Na3NO3Se (space group R3c) | HLE17 (remark: doubtful) | hole effective mass (harmonic mean over directions) 9.096 m₀
silver gallium telluride AgGaTe<sub>2</sub> (space group I-42d), +1.5% biaxial strain in the (001) plane | HSE06 hybrid DFT | calculated lowest direct bandgap 1.152 eV | hole effective mass (harmonic mean over directions) 0.211 m₀ | ΔE vs. the undeformed cell 2.021 meV atom⁻¹ | mean in-plane stress σ<sub>∥</sub> (positive = tensile) 0.708 GPa [measured: unstrained AgGaTe2 (chalcopyrite, I-42d): band gap 1.32 eV (300 K)]
tantalum telluride TaTe<sub>2</sub> (space group P6<sub>3</sub>/mmc) | r2SCAN meta-GGA | electronic density of states near the Fermi level (within about 0.4 eV) 0.583 states/eV per atom
FeCuO3 (space group R-3) | DFT (PBEsol) | Debye characteristic temperature from elastic data 393.1 K
La-Rh-Ag compound La<sub>4</sub>RhAg<sub>3</sub> (space group Pmm2) | HSEsol | calculated band gap E<sub>g</sub> 0.0 eV
PuAl2 (space group Fd-3m) | r2SCAN meta-GGA (remark: not the ground state) | E<sub>f</sub> -0.5 eV/atom [measured: formation enthalpy -142.3 kJ/mol (solution calorimetry)]
Cd<sub>6</sub>SiO<sub>8</sub> (space group Fm-3m), at 2 GPa | HSE06 hybrid DFT | a-axis lattice constant 9.184 Å | mass density 7.122 g/cm^3 | mean distance to the closest neighbouring atom 2.081 Å | mean distance between the silicon site and the 6 closest atoms 1.836 Å
ZrSnPt2Se8 (space group P1) | r2SCANh | calculated band gap E<sub>g</sub> 1.1 eV
K2ZrF6 (space group P-62m) | PBEsol+SOC | effective mass of electrons 2.57 m₀
MnCoAl2 (space group P4/mmm), on the lattice of MnCoZn2 | HSE06 hybrid DFT | electronic density of states near the Fermi level (within about 0.2 eV) 0.337 states/eV per atom | spin polarization around the Fermi energy -37.95 % | highest spin magnetic moment among all atomic sites 3.868 Bohr magnetons
GeSi10C5 (space group P3m1) | LAK (remark: doubtful: it includes the strain energy of another functional's geometry) | E<sub>f</sub> 0.6 eV/atom
Sr-Y-Mg-Ir compound SrYMg<sub>4</sub>Ir<sub>2</sub> (space group Amm2) | DFT-LDA | electronic density of states near the Fermi level (within about 0.2 eV) 0.557 states/eV per atom
Nb3PtS6Se2 (space group P3m1) | HLE17 | calculated band gap E<sub>g</sub> 0.0 eV
C<sub>2</sub>H<sub>12</sub>Ga<sub>2</sub>N<sub>2</sub> (space group P2<sub>1</sub>/c), at 0.5 GPa | HSE06+D3 | volume 9 Å^3/atom
SnS (space group P21/m) | rSCAN | calculated band gap E<sub>g</sub> 0.4 eV [measured: SnS (herzenbergite, Pnma): band gap 1.1 eV (indirect)]
niobium molybdenum nitride Nb<sub>2</sub>MoN<sub>3</sub> (space group I4/mmm) | DFT (PBEsol) | mass density 8.692 g/cm^3 | mean distance to the closest neighbouring atom 2.144 Å | a-axis lattice constant 3.079 Å | c-axis lattice parameter 13.05 Å | mean distance between the molybdenum site and the 6 closest atoms 2.181 Å
Ni-Ir compound Ni<sub>3</sub>Ir<sub>4</sub> (space group I4/mmm) | PBEsol+DMFT | maximum long-time d-shell magnetic moment in the paramagnetic phase 0.183 Bohr magnetons | largest instantaneous d-shell magnetic moment 1.053 Bohr magnetons | mass enhancement factor 1.346
magnesium tin selenide MgSn<sub>2</sub>Se<sub>3</sub> (space group Immm) | HSE06 hybrid DFT | calculated band gap E<sub>g</sub> 0.4 eV
C<sub>18</sub>H<sub>12</sub>P<sub>4</sub> (space group P-1), at 3 GPa | rVV10 (remark: doubtful: the cell isn't fully relaxed) | volume 10 Å^3/atom
Ru-Ga compound Ru<sub>8</sub>Ga (space group I4/mmm) | HSEsol | calculated band gap E<sub>g</sub> 0.0 eV
silver yttrium sulfide AgYS<sub>2</sub> (space group R3m) | DFT (PBEsol) | calculated band gap E<sub>g</sub> 1.5 eV
Mg2TaS3 (space group P-3m1) | SevenNet-0 (machine-learned potential) | E<sub>f</sub> -1.1 eV/atom
Mg-Zr-Cu compound MgZrCu (space group P4/nmm) | HSE06 hybrid DFT | incompressibility 69 GPa
KReBr6 (space group R-3), -3% biaxial strain in the (0001) plane, other dimensions held | DFT (PBEsol) | magnetic moment per atom 0.2 Bohr magnetons per atom